First-principles data

Compound; Space group; Functional; Result; experimental value
tetragonal ordered Ti0.5Zr0.5O2; I-4m2; PBE0; calculated minimum direct energy gap 4.717 eV; Ti0.5Zr0.5O2 (alloy, Pbcn): band gap 3.65 eV (diffuse reflectance at room temperature)
orthorhombic HfNb2O6; C222; revPBE; volume 24.3 A^3/atom; -
KMnAs; P4/nmm; r2SCAN; net magnetization 0.00 μB per atom; -
orthorhombic Pd2Pt; Fmmm; SevenNet-l3i5 (machine-learned potential); volume 15.5 A^3/atom; -